crystal, space group, system, method, remark, result, experimental value
monoclinic HfPt2Se5Te, #8, -, DFT-HSE06, -, computed E_gap 1.01 eV, -
orthorhombic TaPb2, #70, -, SevenNet-l3i5 (machine-learned potential), -, ΔH_f 0.32 eV per atom, -
hexagonal Mg2Ga, #190, at 8 GPa, DFT-r2SCAN, -, DOS near E_F (about ±0.4 eV) 0.287 states/eV per atom, -
tetragonal Ta12FeOs3, #139, -, BEEF-vdW, -, magnetic moment 0.04 μB per atom, -
orthorhombic Ga2Al2AsSb3, #42, Amm2 order, DFT-PBEsol, doubtful: the gap is so narrow that the bands may be inverted, m_e* 0.11 m₀, -
orthorhombic Pd5Ni4, #71, spins ferromagnetic, rMS-RPBEl, -, magnetic moment 0.58 μB per atom, -
TaRu, P4/mmm, -0.5% biaxial strain in the (100) plane, TM, -, reflectance R at λ = 589 nm 50.50 %; index of refraction n for 589 nm light 4.137; imaginary refractive index (589 nm) 2.654; index of refraction n for 193 nm light 1.320; imaginary refractive index (193 nm) 3.224, -
tetragonal Rb3CrO8, #121, on the lattice of K3CrO8, vdW-DF2, -, largest local magnetic moment (spin contribution) 1.085 μB, -
rhombohedral CBrAs, #160, -, TASK, -, m_e* 2.64 m₀, -
VNi6Ge6, P6/mmm, -, DFT-r2SCAN, -, second-order elastic constant C13 107.3 GPa; second-order elastic constant C33 368.2 GPa; second-order elastic constant C44 76.42 GPa; largest local magnetic moment (spin contribution) 2.097 μB; Poisson's ratio (Hill) 0.294; isotropic aggregate V_P 5.656 km/s, -
orthorhombic Fe4Co2PdNi, #38, -, DFT-r2SCAN, doubtful: it relaxed to a cell whose proportions differ from the given one's by over 8%, mean atomic volume 12.1 Å^3/atom, -
tetragonal Mn3Pd3Pt2Ni2, #99, -, DFT-PBEsol, -, spin polarisation near the Fermi level -3.00 %; largest local magnetic moment (spin contribution) 3.769 μB, -
orthorhombic MgInH5, #71, -, MS0, -, mean atomic volume 12.0 Å^3/atom, -
hexagonal Cd2Cu2PAs, #187, -, DFT-r2SCAN, -, mean atomic volume 17.8 Å^3/atom, -
rhombohedral Li7TaO6, #146, +0.75% shear strain between [0001] and [11-20], DFT-r2SCAN, -, strong optical absorption onset E_onset at 10 μm⁻¹ 5.269 eV; reflectance R at λ = 589 nm 9.473 %; index of refraction n for 589 nm light 1.889; imaginary refractive index (589 nm) 0.000; index of refraction n for 193 nm light 1.817; imaginary refractive index (193 nm) 1.177, -
monoclinic AuAsSe4, #15, -, DFT (LDA), -, m_e* 0.61 m₀, -
hexagonal SiO2, #180, -, evGW0@r2SCAN, -, computed E_g (direct) 9.411 eV, "SiO2 (P42/mnm): optical gap = 8.75 eV (single crystal, 290 K, optical absorption threshold)"
hexagonal SrAg3, #194, -, SOGGA, -, ΔH_f -0.13 eV per atom, -
rhombohedral Pb2CdSn2S5, #166, -, PET-OMat-S (machine-learned potential), -, bulk modulus B_0 55 GPa, -
FeCo2Sn, P4/mmm, -, DFT-PBEsol, -, magnetic moment 1.30 μB per atom, "FeCo2Sn (Fm-3m): saturation moment per atom = 1.295 μB (film, 5 K, magnetometry)"
cubic Ni2CuSn, #225, -0.75% uniaxial strain along [001], DFT-r2SCAN, -, mass per unit volume 9.585 g/cm3; mean nearest-neighbor separation 2.564 Å; minimum distance from Cu to its nearest neighbors 2.564 Å; longest Cu bond length in the first coordination shell 2.564 Å; mean lateral strain ε_lat 0.366 %, -
Si5CSn4, R3m, +0.5% biaxial strain in the (11-20) plane, optPBE-vdW, -, DOS near E_F (about ±0.2 eV) 0.079 states/eV per atom, -
C6H15N3O7, P21, -, DFT (LDA), -, computed E_g (direct) 3.641 eV, -
orthorhombic Li2CuTaSe2S2, #42, -, PET-MAD-S 1.6 (machine-learned potential), -, lowest optical phonon frequency at Γ (imaginary shown as negative) 65.49 cm⁻¹, -
tetragonal ZrTiIr4Cu2, #123, +2% biaxial strain in the (100) plane, SOGGA11, -, computed E_gap 0.00 eV, -
Ba2SrY3Ag3Ga3, Imm2, -, SevenNet-0 (machine-learned potential), -, lowest optical phonon frequency at Γ (imaginary shown as negative) 25.30 cm⁻¹, -
orthorhombic CsGaTe2, #40, +0.75% shear strain between [100] and [001], optB88-vdW, -, directionally averaged hole effective mass (harmonic mean) 0.929 m₀, -
KHgBr3, Pm-3m, -, DFT (LDA), -, mean atomic volume 32.1 Å^3/atom, -
BaPbAsCl, Pmm2, on the lattice of BaPbPCl, r2SCAN+rVV10, doubtful, Fermi velocity averaged over the Fermi surface 3.544 10⁵ m/s, -
monoclinic MnPtSi2, #4, -, SOGGA, -, DOS near E_F (about ±0.2 eV) 0.307 states/eV per atom; spin polarisation near the Fermi level -36.97 %; largest local magnetic moment (spin contribution) 1.127 μB, -
tetragonal Y2Ga2Sn2N, #139, -, TPSS, doubtful: it includes the strain energy of another functional's geometry, ΔH_f -0.53 eV per atom, -
scheelite-type CaMoO4, I41/a, -0.8% biaxial strain in the (100) plane, DFT-PBEsol, -, m_e* 2.72 m₀, -